CaCo2RhSi2 (space group Imma) by r2SCAN meta-GGA => average volume per atom 14.2 A^3/atom
triclinic C6H2Cl3NO2 (space group No. 2) by r2SCAN+rVV10 => average volume per atom 13.8 A^3/atom; vs lab value: volume = 14.80 Å³/atom (293 K, diffraction)
monoclinic Br2Se2U (space group No. 12) by r2SCAN+rVV10 => average volume per atom 30.8 A^3/atom
Pa2VF11 (space group C2/c) by r2SCAN meta-GGA => average volume per atom 15.8 A^3/atom
rhombohedral Ni9Sc2Y (space group No. 166) by r2SCAN meta-GGA => average volume per atom 13.3 A^3/atom
tetragonal F5MoORb2 (space group No. 107) by r2SCAN+U => average volume per atom 18.3 A^3/atom
cubic HfIrPdZn (space group No. 216) by r2SCAN meta-GGA => average volume per atom 15.8 A^3/atom
monoclinic La2RhTe (space group No. 11) by r2SCAN+rVV10 => average volume per atom 29.3 A^3/atom
orthorhombic Au5La6Zn (space group No. 71) by r2SCAN meta-GGA => average volume per atom 26.8 A^3/atom
tetragonal O6Sr3Y2 (space group No. 139) by r2SCAN meta-GGA => average volume per atom 17.1 A^3/atom
monoclinic C12H16FNO5 (space group No. 4) by r2SCAN+rVV10 => average volume per atom 8.4 A^3/atom
triclinic Cd3H12Ir2 (space group No. 1) by r2SCAN meta-GGA => average volume per atom 10.1 A^3/atom
La4PdPt3 (space group Pmm2) by r2SCAN meta-GGA => average volume per atom 25.4 A^3/atom
Sr2Ti4O9F2 (space group C2/m) by r2SCAN meta-GGA => average volume per atom 12.3 A^3/atom
monoclinic Mo2NaO12P3 (space group No. 5) by r2SCAN+U => average volume per atom 13.4 A^3/atom; vs lab value: Mo2NaO12P3 (R-3c): volume = 13.14 Å³/atom (diffraction)
V3Mo3Al2 (space group R32) by r2SCAN meta-GGA => average volume per atom 14.4 A^3/atom